{"compound": "BaSrZr2O6", "space_group": "#160", "method": "MACE-MPA-0 (machine-learned potential)", "cell volume per atom [Å^3/atom]": 15}
{"compound": "δ′-dititanium nitride", "method": "GFN1-xTB (tight binding)", "cell volume per atom [Å^3/atom]": 12, "measured": "volume 12.58 Å³/atom (diffraction)"}
{"compound": "BaAg2SiSe2Te2", "space_group": "#42", "method": "DFT (r2SCAN)", "cell volume per atom [Å^3/atom]": 29}
{"compound": "W4Pd", "space_group": "#69", "method": "MACE-MPA-0 (machine-learned potential)", "cell volume per atom [Å^3/atom]": 16}